DFT results

Q: What does PBEsol give for monoclinic Al2Ga2Cd3ZnCa2 [C2] (applied [001]–[010] shear of +0.75%)?
A: The DOS within ~0.2 eV of EF is 0.330 states/eV per atom, the strain energy Es is 0.106 meV per atom and the tangential stress is 0.230 GPa.

Q: What does r2SCAN give for monoclinic Zr2HfN [C2]?
A: The DOS within ~0.2 eV of EF is 0.444 states/eV per atom.

Q: What does HSE06 give for cubic CuAuSi [F-43m]?
A: The DOS within ~0.2 eV of EF is 0.302 states/eV per atom and the average Fermi velocity is 13.39 10⁵ m/s.

Q: What does HSE06 give for BaMgIn3 [I-4m2] (+1% biaxial strain in the (001) plane, other dimensions held)?
A: The DOS within ~0.2 eV of EF is 0.279 states/eV per atom, the strain energy Es is 1.673 meV per atom and the half-trace of the in-plane stress tensor (compression negative) is 0.837 GPa.

Task: estimate the PBEsol result for tetragonal CuRuHfSi2 [I-4m2] (under biaxial strain of +2.25% in the (001) plane).
Answer: DOS within ~0.2 eV of EF 0.642 states/eV per atom, strain energy Es 10.19 meV per atom and half-trace of the in-plane stress tensor (compression negative) 5.095 GPa

Task: estimate the PBEsol result for Nb2Si [I4/mcm].
Answer: DOS within ~0.2 eV of EF 0.694 states/eV per atom

Task: estimate the HISS+SOC result for hexagonal CuRuNb [P6_3/mmc].
Answer: DOS within ~0.2 eV of EF 0.447 states/eV per atom

Task: estimate the r2SCAN result for trigonal Al2Pt2LaZn [P-3m1].
Answer: DOS within ~0.2 eV of EF 0.394 states/eV per atom

Q: What does HSE06 give for tetragonal Ru2BaSiP [I4mm]?
A: The DOS within ~0.2 eV of EF is 0.340 states/eV per atom.

Q: What does r2SCAN give for tetragonal AuNiY2C [P4/mmm] (at the lattice parameters of Y2NiCuC)?
A: The DOS within ~0.2 eV of EF is 0.591 states/eV per atom, the maximum site-projected spin moment is 0.000 Bohr magnetons, the Drude plasma energy ħω_p averaged over directions is 4.697 eV, the basal-plane Drude plasma energy ħω_p is 4.075 eV, the unscreened plasma frequency along c is 5.743 eV and the directionally averaged resistivity–mean free path product is 11.59 10⁻¹⁶ Ω m².

Q: What does PBEsol give for orthorhombic AlIrTa [Imma]?
A: The DOS within ~0.2 eV of EF is 0.885 states/eV per atom, the G_VRH is 113.4 GPa, the modulus of elasticity (Hill average) is 294.7 GPa, the Poisson's ratio (Hill) is 0.299, the polycrystalline longitudinal elastic wave velocity vl is 5.198 km/s and the S-wave velocity of the polycrystalline material is 2.784 km/s.

Q: What does r2SCAN+rVV10 give for orthorhombic Pd5ZnTa4 [Cmmm]?
A: The DOS within ~0.2 eV of EF is 0.742 states/eV per atom.

Task: estimate the r2SCAN result for cubic SnCuZr6 [Pm-3].
Answer: DOS within ~0.2 eV of EF 0.607 states/eV per atom

Q: What does HSE06 give for tetragonal Sn3Ge2C [I-4m2] ([001] axis strained uniaxially by +2%)?
A: The DOS within ~0.2 eV of EF is 0.062 states/eV per atom, the strain energy Es is 2.682 meV per atom and the uniaxial stress (tension positive) is 1.760 GPa.

Q: What does r2SCAN+SOC give for cubic SnPd7 [Fm-3m]?
A: The DOS within ~0.2 eV of EF is 1.080 states/eV per atom.

Q: What does optB88-vdW give for cubic Zn4OTe3 [P-43m] (remark: doubtful)?
A: The DOS within ~0.2 eV of EF is 0.300 states/eV per atom.

Task: estimate the HSE06 result for rhombohedral Ge4C [R3m] (under biaxial strain of +1% in the (0001) plane).
Answer: DOS within ~0.2 eV of EF 0.063 states/eV per atom, strain energy Es 2.320 meV per atom and half-trace of the in-plane stress tensor (compression negative) 1.980 GPa

Task: estimate the r2SCAN result for VNb2 [Cmmm].
Answer: DOS within ~0.2 eV of EF 1.602 states/eV per atom

Task: estimate the LDA result for L12 Pt3Zr [Pm-3m] (under biaxial strain of -0.75% in the (001) plane).
Answer: DOS within ~0.2 eV of EF 0.145 states/eV per atom, strain energy Es 2.336 meV per atom and half-trace of the in-plane stress tensor (compression negative) -3.084 GPa

Q: What does r2SCAN+SOC give for cubic Pt3Hf [Pm-3m] (at the lattice parameters of VPt3)?
A: The DOS within ~0.2 eV of EF is 0.051 states/eV per atom.

Task: estimate the HSE06 result for Zr4PdAu [I422] (on the lattice of Zr4PdCu).
Answer: DOS within ~0.2 eV of EF 0.708 states/eV per atom

Q: What does PBEsol give for tetragonal HgPb4S3Se2 [I4mm]?
A: The DOS within ~0.2 eV of EF is 0.096 states/eV per atom.

Q: What does PBEsol give for tetragonal Zn4YMg2 [I4/mmm]?
A: The DOS within ~0.2 eV of EF is 0.372 states/eV per atom, the C11 is 151.1 GPa, the C12 is 36.68 GPa, the C13 is 32.02 GPa, the C33 is 102.7 GPa and the C44 is -3.44 GPa.

Q: What does r2SCAN give for tetragonal Mn2LaSi2 [I4/mmm]?
A: The DOS within ~0.2 eV of EF is 0.634 states/eV per atom, the spin polarization around the Fermi energy is -43.61 % and the maximum site-projected spin moment is 2.512 Bohr magnetons.
When it is measured, the ordered moment is 2.4 μB (for Mn, roughly, the total moment in a canted structure, at 2 K, by neutron diffraction).